DFT results

* CoFeO$_4$H (C2/m): r2SCAN+rVV10 V/N 8.0 Å^3/atom
* RuMn$_2$Si (F-43m): r2SCAN V/N 12.7 Å^3/atom
* PdCuSe$_2$ (Pmna): r2SCAN V/N 21.4 Å^3/atom
* La$_2$GeI$_2$ (P-3m1): PBE V/N 41.3 Å^3/atom [observed: volume = 37.29 Å³/atom (diffraction)]
* PrMg3Te4 (P3m1): r2SCAN V/N 33.7 Å^3/atom
* CrCdKO$_3$ (P3m1): r2SCAN V/N 12.7 Å^3/atom
* GdSi$_3$ (Pm-3m): r2SCAN V/N 17.8 Å^3/atom
* monoclinic InSe: vdW-DF3-opt2 V/N 26.4 Å^3/atom